Computed values

[MACE-MPA-0 (machine-learned potential)] Sr3Sn2O7 (space group Cmmm) (remark: doubtful: it relaxed to a cell whose proportions differ from the given one's by over 8%): V/N = 16.1 A^3/atom; vs experiment: Sr3Sn2O7 (Cmcm): volume = 14.12 Å³/atom (diffraction)
[HSE06] LiNi₄Sb (space group F4̄3m, no. 216): electronic density of states near the Fermi level (within about 0.2 eV) = 0.481 states/eV per atom
[r2SCAN50] ordered GaP₀.₇₅As₀.₂₅ (space group P4̄3m, no. 215): calculated electronic band gap = 3.95 eV; vs experiment: GaP0.75As0.25 (alloy, F-43m): band gap = 2.12 eV (300 K, indirect, single-crystal epitaxial film, optical measurement)
[PBEsol] Cu₂NiRh (space group Fm3̄m, no. 225): net magnetization = 0.32 Bohr magnetons per atom